First-principles data

| Crystal | Space group | System | Functional | Remark | Result | measured |
|---|---|---|---|---|---|---|
| K2CdSiTe4 | I-42m | - | PBEsol | doubtful | static dielectric constant 10.8 | - |
| TiAuZnSn | Pmmm | - | PBEsol | - | formation energy -0.33 eV per atom | - |
| In2GaTe3 | P-3m1 | - | PBEsol | - | theoretical band gap 0.00 eV | - |
| beta-Mg2Si | - | at 3 GPa | SG4 | - | volume 20.0 Å³ per atom | Mg2Si (Fm-3m) at ambient pressure: volume = 21.34 Å³/atom (diffraction) |
| Zn2SnSiN4 | I-4 | - | BLYP | - | hole mass (harmonic mean over directions) 1.183 m_e | - |
| half-Heusler NbIrGe | F-43m | - | WC | - | formation energy -0.62 eV per atom | - |
| RbCa2Cl5 | Immm | - | PET-OMAD-S (machine-learned potential) | without LO-TO splitting | highest zone-center phonon frequency 252 cm⁻¹ | - |
| ZnV2O6 | Amm2 | +1% biaxial strain in the (001) plane | WC | - | theoretical band gap 1.57 eV | unstrained ZnV2O6 (C2/m): band gap = 2.09 eV (powder, diffuse reflectance) |
| Li2AgBiBr6 | R3 | +2% biaxial strain in the (0001) plane | r2SCAN | - | theoretical band gap 2.96 eV | - |
| ordered Ge0.125Si0.875C | F-43m | - | HSE06 | - | theoretical band gap 2.31 eV | - |
| Ga2Si4O11 | P-1 | - | r2SCAN+D3(BJ) | - | volume 13.4 Å³ per atom | - |
| VRu2Zn | Fm-3m | at 10 GPa | r2SCAN | - | density of states within about 0.2 eV of the Fermi level 0.822 states/eV per atom; mean Fermi velocity 3.531 10⁵ m/s | - |
| NiMn | Pmmn | - | HISS | - | volume 10.2 Å³ per atom | NiMn (P4/mmm): volume = 11.89 Å³/atom (diffraction) |
| TiAu2 | I4/mmm | +2.4% biaxial strain in the (100) plane | r2SCAN | - | lattice constant c 8.794 Å; density 14.39 g/cm³; mean distance to the nearest neighbour 2.805 Å; shortest distance from Au to its first shell of neighbours 2.805 Å; longest distance from Au to its first shell of neighbours 2.962 Å; strain normal to the (100) plane -3.925 % | unstrained TiAu2 (I4/mmm): c = 8.538 Å |
| AlB2P2Sb | P3m1 | - | HSE06 | - | theoretical band gap 1.02 eV | - |
| Al4P2AsSb | R3m | - | GFN1-xTB (tight binding) | without LO-TO splitting | highest zone-center phonon frequency 416 cm⁻¹ | - |
| ordered Ba0.5Sr0.5Cu2 | P6/mmm | - | PET-OMat-S (machine-learned potential) | without LO-TO splitting | highest zone-center phonon frequency 166 cm⁻¹ | - |
| CrB-type ScSi | Cmcm | at 2.5 GPa | HSE06 | - | lowest optical phonon at the zone centre (negative if imaginary) 197.5 cm⁻¹ | - |
| RbReCl6 | R-3 | -1% biaxial strain in the (10-10) plane | PBEsol+SOC | - | net magnetic moment 0.23 μB per atom | - |
| 3R-NbSe2 | R3m | +0.5% biaxial strain in the (0001) plane | rVV10 | without LO-TO splitting | highest zone-center phonon frequency 264 cm⁻¹ | - |
| HfSi3C4 | Amm2 | - | GFN1-xTB (tight binding) | doubtful | hole mass (harmonic mean over directions) 2.494 m_e | - |
| Na4SrP2 | R-3m | - | r2SCAN+SOC | - | hole mass (harmonic mean over directions) 0.722 m_e | - |
| wurtzite GaN | P63mc | - | evGW0@r2SCAN | - | theoretical band gap 3.34 eV | band gap = 3.45 eV (wurtzite, 298 K) |
| Pb3ZnS4 | P4/mmm | - | HISS | - | mean electron effective mass 0.29 electron masses | - |